Computed values

HSE06 gives Mg7Se2Te5 (space group R3m) (under +1.8% shear between [11-20] and [0001]) a mean nearest-neighbour (NN) spacing of 2.697 Å, a minimum first-shell distance around Mg of 2.576 Å and a maximum distance from Mg to its first-shell neighbors of 2.795 Å.

Tersoff (force field) gives zinc-blende AsGa (uniaxial strain ε = +3.6% along [111]) a lowest q = 0 optical phonon frequency ν_opt (minus sign if imaginary) of 337.6 cm^-1.

HSE06 gives Al2In6O (space group Fm-3m) an average volume per atom of 23 Å³/atom.

HISS predicts that As2Ga4InSb3 (space group Imm2) (under biaxial strain of +2% in the (001) plane) has a calculated band-gap energy of 0.8 eV.

PBEsol+DMFT predicts that As2CaNi2 (space group P-3m1) has a calculated band-gap energy of 0.0 eV. Measurements on As2CaNi2 (I4/mmm) find a band gap of 0 eV (a metal, no gap).

PBE0 gives CCa2I2N2 (space group C2/m) a calculated direct band gap of 5.826 eV.

PBEsol predicts that Mo2Si4TaTi (space group Pmm2) (uniaxial strain ε = -3% along [010]) has a N(E) within ~0.2 eV of EF of 0.510 states/eV per atom, an E(ε) − E(0) of 9.471 meV/atom and a uniaxial stress (tension positive) of -5.634 GPa.

PET-OMAD-S (machine-learned potential) gives Be3HgS4 (space group P-43m) an average volume per atom of 17 Å³/atom.

PBEsol gives Na2AlGaS3Te (space group P1) a mean clamped-ion dielectric constant of 5.008 and a directionally averaged long-wavelength refractive index of 2.238.

PBEsol gives AuPdSi2Sr (space group I-4m2) a C33 of 173.1 GPa, a C44 of 57.16 GPa, a Poisson's ratio (Voigt–Reuss–Hill average) of 0.303, a longitudinal wave speed cL in a polycrystal of 4.584 km/s, a transverse sound velocity vt of the polycrystalline aggregate of 2.436 km/s and a Debye characteristic temperature from elastic data of 305.5 K.

HSE06 predicts that C4Ti4V (space group I4/m) has an E_form of -0.9 eV atom⁻¹.

PET-OMAD-S (machine-learned potential) predicts that As3In5PSb (space group Imm2) has a Debye characteristic temperature from elastic data of 227.0 K.